DFT results

crystal & space group & system & method & remark & result & measured \\
\hline
tetragonal Ba$_2$SrMg & P4/mmm, #123 & - & GGA-PBEsol & without LO-TO splitting & top zone-centre optical mode 162 cm-1 & - \\
Y2CoRu3P4 & C222 & +1% biaxial strain in the (001) plane & r²SCAN & - & DOS near E$_F$ (about ±0.2 eV) 0.477 states/eV per atom; elastic strain energy 3.272 meV atom⁻¹; direction-averaged in-plane stress σ$_{ip}$ (positive for tension) 3.391 GPa & - \\
tetragonal Ta$_7$Pt & I4/mmm, #139 & -1.5% uniaxial strain along [100] & HSE & - & DOS near E$_F$ (about ±0.2 eV) 0.586 states/eV per atom; elastic strain energy 2.460 meV atom⁻¹; applied uniaxial stress (σ > 0 for tension) -3.102 GPa & - \\
orthorhombic CdZn$_4$SSe$_4$ & Imm2, #44 & - & HSE & - & computed band gap 2.32 eV & - \\
orthorhombic ordered Sr$_2$Sb$_{0.5}$As$_{0.5}$ & Cmcm, #63 & - & rSCAN & doubtful: it includes the strain energy of another functional's geometry & formation energy referenced to the I4/mmm phases of Sr$_2$Sb and Sr$_2$As 14.80 meV atom⁻¹ & - \\
orthorhombic RbBeCl$_3$ & Cmc2$_1$, #36 & +2.4% uniaxial strain along [001] & r²SCAN & - & cell volume per atom 27.3 Å^3/atom & - \\
BC8 Si & - & +1.2% uniaxial strain along [111] & rSCAN & - & computed band gap 0.00 eV & unstrained Si (Ia-3): band gap 0.03 eV (far-infrared transmission) \\
trigonal NiPtSn$_2$ & P$\bar{3}$m1, #164 & - & SevenNet-0 (machine-learned potential) & without LO-TO splitting & top zone-centre optical mode 183 cm-1 & - \\
SrMg5As4 & P-3m1 & - & r²SCAN & without LO-TO splitting & top zone-centre optical mode 292 cm-1 & - \\
ZnGeN2 & I-42d & - & r²SCAN & - & ρ 6.065 g/cm3; ⟨d$_{NN}$⟩ 1.908 angstrom; a-axis length 4.557 angstrom; unit cell dimension c 8.755 angstrom; mean distance between the nitrogen site and the 4 closest atoms 1.951 angstrom & - \\
orthorhombic PtSi$_2$ & Pnnm, #58 & - & OFR2 & - & DOS near E$_F$ (about ±0.2 eV) 0.333 states/eV per atom & - \\
NbNiSn & F-43m & at 3 GPa & MACE-MPA-0 (machine-learned potential) & without LO-TO splitting & top zone-centre optical mode 239 cm-1 & - \\
monoclinic SbS$_2$ & C2/m, #12 & - & r2SCAN+D3(BJ) & - & lowest optical phonon frequency at Γ (imaginary shown as negative) 45.43 cm-1 & - \\
Mg3Zn4Te7 & R3m & - & AM05 & - & harmonic average of the effective mass of holes over crystal directions 0.287 m_0 & - \\
Ag2Fe2SeTe3 & C2 & - & mBEEF & not the ground state; doubtful: it includes the strain energy of another functional's geometry & formation energy per atom -0.07 eV atom⁻¹ & - \\
monoclinic K$_2$AlInO$_4$ & P2/m, #10 & - & MACE-MPA-0+D3(BJ) (machine-learned potential) & - & B$_0$ 109 GPa & - \\
IrSb & P63/mmc & +3.6% uniaxial strain along [1-100] & WC & - & DOS near E$_F$ (about ±0.2 eV) 0.498 states/eV per atom; Fermi velocity averaged over the Fermi surface 7.209 10⁵ m/s & - \\
MgCdInBi & Pmmm & -2.4% uniaxial strain along [001], other dimensions held & r²SCAN & - & ⟨d$_{NN}$⟩ 3.104 angstrom; minimum first-shell coordination distance d$_{min}$ of Cd 3.104 angstrom; maximum first-shell Cd–neighbour separation r$_{max}$ 3.401 angstrom & - \\
monoclinic AsH & P2$_1$/m, #11 & - & rev-vdW-DF2 & doubtful & ⟨d$_{NN}$⟩ 1.538 angstrom; a-axis length 4.222 angstrom & - \\
LiCd2AlSe4 & I-4 & - & HLE16 & - & harmonic average of the effective mass of holes over crystal directions 0.723 m_0 & - \\
3R-NbS$_2$ & R3m, #160 & - & optB88-vdW & - & DOS near E$_F$ (about ±0.2 eV) 0.988 states/eV per atom; Fermi velocity averaged over the Fermi surface 2.090 10⁵ m/s & - \\
trigonal NaRhTe$_2$ & P$\bar{3}$m1, #164 & - & LAK & - & m$_e$* 0.25 m_0 & - \\
CdGa4P4Se & R3m & on the lattice of CdAl4P4Se & r²SCAN & - & ⟨d$_{NN}$⟩ 2.396 angstrom; mean distance between the gallium site and the 4 closest atoms 2.387 angstrom & - \\
tetragonal CsRb$_2$KS$_2$ & P$\bar{4}$m2, #115 & +3.6% uniaxial strain along [100], other dimensions held & DSH & - & computed band gap 4.29 eV & - \\